Simulation summary

formula	symmetry	case	method	remark	result	lab value
BaPtSnSi2	I4mm	-	DFT-r2SCAN	-	density 7.566 g/cm3; average nearest-neighbor distance 2.725 angstrom; unit cell dimension a 4.600 angstrom; lattice parameter c 10.52 angstrom; mean Sn NN distance 2.785 angstrom; mean Si NN distance 2.470 angstrom	-
LiLu2NbO6	R3	-	DFT-r2SCAN	doubtful	electron band mass 3.14 m_e	-
Ti2Ni	I4/mmm	(001) biaxial strain, ε = +2.4%	WC	-	DOS within ~0.2 eV of EF 0.757 states/eV per atom; average Fermi velocity 3.447 10⁵ m/s	-
rhombohedral copper scandium oxide	-	-	DFT-r2SCAN	-	average volume per atom 12.9 Å3/atom	volume = 12.75 Å³/atom (diffraction)
Sr2ScO4	I4/mmm	-	DFT-r2SCAN	-	average volume per atom 15.0 Å3/atom	-
CaGaAlS4	P4/nbm	cell parameters taken from SrGaAlS4	DFT-PBEsol	without LO-TO splitting	highest-frequency Γ mode without LO–TO splitting 480 cm⁻¹	-
hexagonal close-packed nickel	-	-	CHGNet 0.3.0 (machine-learned potential)	-	average volume per atom 10.7 Å3/atom	Ni (Fm-3m): volume = 10.94 Å³/atom (diffraction)
InAl3Ga3P4Sb3	Cm	(001) biaxial strain, ε = +3%	SevenNet-0+D3(BJ) (machine-learned potential)	without LO-TO splitting	highest-frequency Γ mode without LO–TO splitting 403 cm⁻¹	-